DFT results

Formula  Symmetry  Case  Theory  Remark  Result  measured
Cd3MgSeTe3  R3m  -  r²SCAN  -  lattice parameter along the a axis 4.536 angstrom; cell parameter along the c axis 44.49 angstrom; D_calc 5.174 g/cm³; mean distance to the closest neighbouring atom 2.759 angstrom  -
CdSr4O5  I4/mmm  -  MACE-MPA-0 (machine-learned potential)  -  ΔHf -2.5 eV/atom  -
Ag6AsPS8  Pm  -1.6% uniaxial strain along [100]  HSE06  -  longest S–neighbour distance in the first coordination sphere 2.594 angstrom; average strain perpendicular to the loading direction 0.526 %  -
PtCaSe6  P-1  on the lattice of BaPtSe6  PBEsol  without LO-TO splitting  top zone-centre optical mode 238 cm^-1  -
Al2In3P3As2  Imm2  -2% biaxial strain in the (001) plane  r²SCAN  -  strain energy 6.578 meV atom⁻¹; half-trace of the in-plane stress tensor (compression negative) -2.195 GPa  -
K3O4F  I4/mmm  -  PBEsol  -  elastic constant C33 52.82 GPa; elastic constant C44 6.11 GPa; Poisson's ratio (Voigt–Reuss–Hill average) 0.310; longitudinal sound velocity vl (polycrystalline) 4.215 km/s; transverse sound velocity vt of the polycrystalline aggregate 2.214 km/s; elastic Debye temperature θD 286.4 K  -
LiNO3  R-3c  -  HSEsol  without LO-TO splitting  top zone-centre optical mode 1493 cm^-1  highest zone-centre phonon 1385 cm⁻¹ (single crystal, polarized Raman spectroscopy)
CdIrCa2C  P4/mmm  -  PET-OMat-S (machine-learned potential)  -  elastic constant C44 30.85 GPa; Poisson's ratio (Voigt–Reuss–Hill average) 0.266; longitudinal sound velocity vl (polycrystalline) 4.508 km/s; transverse sound velocity vt of the polycrystalline aggregate 2.545 km/s; elastic Debye temperature θD 306.2 K  -
Mg5CaSe6  Cm  -  PBEsol  -  ΔHf -1.3 eV/atom  -
Al3InP4  Amm2  at 3 GPa  DSH  -  calculated energy gap 2.1 eV  -
Au2BrI  P-421m  -0.5% uniaxial strain along [110]  PET-MAD-S 1.6+D3(BJ) (machine-learned potential)  -  strain energy 0.044 meV atom⁻¹; stress along the uniaxial loading direction (positive for tension) -0.097 GPa  -
MgBa2Te2F2  P-4m2  -  PBEsol  -  electron band mass 0.36 mₑ  -
Sn3RuLa  I4mm  -  rMS-RPBEl  -  DOS within ~0.2 eV of EF 0.403 states/eV per atom  -
Ba3Lu2O6  I4/mmm  -  PBEsol  -  ΔHf -3.1 eV/atom  -
MgCdTe2  Pmn21  -  TASK  -  calculated minimum direct band gap 2.939 eV  -
AgCu3Mg4Ba4  I4mm  -  PBEsol  -  longitudinal sound velocity vl (polycrystalline) 2.683 km/s; transverse sound velocity vt of the polycrystalline aggregate 1.430 km/s; elastic Debye temperature θD 155.4 K  -
Pt3Ru5  P-6m2  -  HSEsol  -  calculated energy gap 0.0 eV  -
In4Se3S  R3m  -  HSE06+D3(BJ)  -  atomic volume 27 A^3/atom  -
Al2Ga4N4SbP  Cm  -  PBEsol  -  atomic volume 14 A^3/atom  -
Zn2SeTe  R3m  -  HSE06  -  calculated energy gap 1.5 eV  ZnSe0.5Te0.5 (alloy, F-43m): band gap 2.12 eV
Lu2Sc2S3O4  Amm2  -  HSE06  -  ΔHf -2.9 eV/atom  -
SnIn3Ag2  Fmm2  -  HSE06  doubtful  mixing energy relative to AgIn2 and AgSn2 in the I4/mcm structure -8.503 meV atom⁻¹  -
wurtzite zinc telluride  -  +1.5% uniaxial strain along [11-20]  r²SCAN  -  atomic volume 29 A^3/atom  unstrained ZnTe (P63mc): volume 27.59 Å³/atom (diffraction)
SnGaCo2Fe8  I4/mmm  -  r²SCAN  -  net magnetization 2.1 μ_B/atom  -
Mg3BeTe4  Cm  -  PET-OMAD-S (machine-learned potential)  -  elastic Debye temperature θD 203.2 K  -
chalcopyrite zinc tin antimonide  -  +1.2% biaxial strain in the (001) plane  r²SCAN  -  strain energy 2.056 meV atom⁻¹; half-trace of the in-plane stress tensor (compression negative) 0.851 GPa  -
GaInAs2O8  C2  -  MACE-MPA-0 (machine-learned potential)  -  atomic volume 18 A^3/atom  -
Ca3Sn2GeTe6  P1  -  AM05  doubtful: it includes the strain energy of another functional's geometry  mixing energy relative to CaGeTe2 and CaSnTe2 in the Pm structure 1.199 meV atom⁻¹  -
SnCdPAs  I212121  -1% biaxial strain in the (100) plane  PBEsol  -  strain energy 1.256 meV atom⁻¹; half-trace of the in-plane stress tensor (compression negative) -0.768 GPa  -
Zr4PdZn  P4/mmm  -  HSE06  -  DOS within ~0.2 eV of EF 0.523 states/eV per atom; Hill-averaged shear modulus GH 50.81 GPa; Hill Young's modulus EH 132.6 GPa; elastic constant C11 192.2 GPa; elastic constant C12 65.64 GPa; elastic constant C13 96.36 GPa  -
AgSr2LiO4  P4/mmm  +1.5% uniaxial strain along [001]  HSE06  -  calculated minimum direct band gap 2.461 eV; strain energy 1.552 meV atom⁻¹; stress along the uniaxial loading direction (positive for tension) 2.388 GPa  -
MgHfFe4  F-43m  -  LDA  -  net magnetization 0.9 μ_B/atom  -